Calculated properties

compound	space group	theory	V/N [Å³/atom]	expt.
Zn4OTe3	P-43m	DFT-r2SCAN	23	-
CdHg2Se3	Imm2, #44	DFT-HSE06	29	-
Ga3NiZr2	R-3m, #166	DFT-r2SCAN	16	-
Tc2Ge	I4/mmm, #139	DFT-r2SCAN	14	-
La3SiTe2	Fddd, #70	r2SCAN+rVV10	33	-
wadeite-type TiRb2Si3O9	-	DFT-HSE06	14	volume 13.65 Å³/atom (diffraction)
Ga4Fe	Im-3m, #229	DFT-r2SCAN	17	-
Mg4ZnSe5	R3m	r2SCAN+rVV10	25	-
Pd5Au3	C222	DFT-r2SCAN	16	-
BaPd2Sn	Pnma	DFT-r2SCAN	25	-
LaInO	P4/nmm	rev-vdW-DF2	24	-
Pt5CaSi2	I4/mmm, #139	DFT-r2SCAN	16	-